First-principles data

- Cd3Zn2Se2Te3 in R3m, +1.5% biaxial strain in the (0001) plane: PET-OMat-S (machine-learned potential) E_strained − E_unstrained 3.260 meV per atom, average in-plane stress (σ_xx + σ_yy)/2 (tensile > 0) 1.115 GPa
- SrB2PtO6 in R-3, at 4 GPa: GGA-PBEsol computed minimum direct energy gap 2.550 eV
- ordered Sn0.25Si0.75 in P2/m: r²SCAN lowest zone-center optical phonon frequency (negative if imaginary) 54.19 cm⁻¹, directionally averaged lattice thermal conductivity κ_L at 300 K 37.38 W/(m·K), Tr(κ_L)/3 at 300 K with zero isotopic mass variance 41.10 W/(m·K)
- ordered CsCl0.2I0.8 in Immm: GGA-PBEsol elastic-constant Debye temperature T_D 99.22 K
- ZrF4 in Fdd2: MACE-MPA-0 (machine-learned potential) (remark: doubtful: it relaxed to a cell whose proportions differ from the given one's by over 8%) volume 17.2 Å³/atom; vs measured: ZrF4 (P42/m): volume 12.04 Å³/atom (293 K, diffraction)
- cuprous chromite in Cmcm, at 6 GPa: HSE largest atomic spin magnetic moment 2.815 μ_B; vs measured: CuCrO2 (R-3m): ordered moment 2.8 μB (for Cr, give or take 0.2, the largest moment of an elliptical helix, at 5 K, by neutron diffraction, on a single crystal)
- YSc2InN4 in I4/mmm, -1% uniaxial strain along [110]: GW (G₀W₀@PBEsol) computed VBM–CBM gap 1.64 eV
- LiSnAs in R-3m: r2SCAN+rVV10 a-axis lattice constant 4.199 Å, unit cell dimension c 25.87 Å, ρ_calc 5.060 g/cm3, average nearest-neighbor distance 2.675 Å
- RbHgScF6 in P312: SevenNet-0 (machine-learned potential) volume 20.2 Å³/atom
- Li5Ga4 in P-3m1: GGA-PBEsol ρ(300 K) 12.0 uOhm cm
- ThCr2Si2-type LaCo2P2 in I4/mmm, at 6 GPa: GGA-PBEsol (remark: without LO-TO splitting) highest-frequency Γ mode without LO–TO splitting 402 cm⁻¹; vs measured: LaCo2P2 (I4/mmm) at ambient pressure: highest zone-centre phonon 347.6 cm⁻¹ (single crystal, Raman)
- MnTlAl2 in I4/mmm: HISS (remark: not the ground state; without LO-TO splitting) highest-frequency Γ mode without LO–TO splitting 214 cm⁻¹
- Ti4WZn3 in P4/mmm: rMS-RPBEl (remark: doubtful: it includes the strain energy of another functional's geometry) ΔH_f -0.18 eV atom⁻¹
- Hf3Ge3N8 in R-3m: DFT-LDA (remark: doubtful: it includes the strain energy of another functional's geometry) enthalpy of mixing ΔH_mix from the Fd-3m end members Ge3N4 and Hf3N4 180.1 meV per atom
- Rb3Tl2InO6 in C2/m, on the lattice of Cs3Tl2InO6: TASK computed minimum direct energy gap 2.006 eV
- Sc8In in I4/mmm: HSE volume 24.5 Å³/atom
- Ge2HfN4 in R3m: GGA-PBEsol volume 11.2 Å³/atom
- CuAuCdGeS3Te in P1, at 2 GPa: r²SCAN (remark: without LO-TO splitting) highest-frequency Γ mode without LO–TO splitting 370 cm⁻¹
- Nb8CuAg3 in I4mm: GGA-PBEsol ΔH_f 0.11 eV atom⁻¹
- MoGeSi in P4/mmm: LAK DOS near E_F (about ±0.2 eV) 0.079 states/eV per atom
- Cs3NaMoWO8 in P3m1: r²SCAN (remark: doubtful) electron band mass 6.67 mₑ
- TlInSeCl6 in I-4: r²SCAN electron band mass 0.56 mₑ
- aluminum vanadate in Cmcm: GGA-PBEsol static relative permittivity 9.5
- tetragonal zirconia, -1% biaxial strain in the (100) plane: r²SCAN lowest zone-center optical phonon frequency (negative if imaginary) 92.61 cm⁻¹, directionally averaged lattice thermal conductivity κ_L at 300 K 6.234 W/(m·K), κ_L (⊥ c, 300 K) 7.029 W/(m·K), κ_L along the c axis at 300 K 4.643 W/(m·K), Tr(κ_L)/3 at 300 K with zero isotopic mass variance 6.259 W/(m·K); vs measured: unstrained ZrO2 (tetragonal (Y-TZP), P42/nmc): thermal conductivity 3 W/(m K) (ceramic, yttria-stabilised); unstrained ZrO2 (tetragonal, P42/nmc): thermal conductivity 3 W/(m K) (ceramic, yttria-stabilised (Y-TZP))
- Y2ZnPd3 in R-3m: r²SCAN lowest zone-center optical phonon frequency (negative if imaginary) 62.00 cm⁻¹
- MgYScNi2 in I-4m2, on the lattice of MgYScPt2: r²SCAN DOS near E_F (about ±0.2 eV) 0.837 states/eV per atom
- AgBiF4 in P4/mmm: GGA-PBEsol volume 15.0 Å³/atom
- C11b Zr2Pd, +1.5% shear strain between [110] and [001]: HSE lowest zone-center optical phonon frequency (negative if imaginary) 112.0 cm⁻¹
- BePb2SnTe4 in P2/m: PET-MAD-S 1.6 (machine-learned potential) shear modulus (VRH average) 18.33 GPa, aggregate Young's modulus Y (VRH) 48.01 GPa, VRH Poisson's ratio 0.309, longitudinal acoustic velocity (polycrystalline average) 3.035 km s⁻¹, polycrystalline transverse sound velocity 1.594 km s⁻¹, elastic-constant Debye temperature T_D 170.3 K
- WV2C2 in R-3m: r²SCAN DOS near E_F (about ±0.2 eV) 0.710 states/eV per atom
- Mo6RhAl in Pm-3: vdW-DF-cx (remark: doubtful: the average over energy may be far from the value at the Fermi level itself, and can even change the other way) DOS near E_F (about ±0.2 eV) 0.989 states/eV per atom
- VRu2Si in Fm-3m: DFT-LDA (remark: not the ground state) volume 12.4 Å³/atom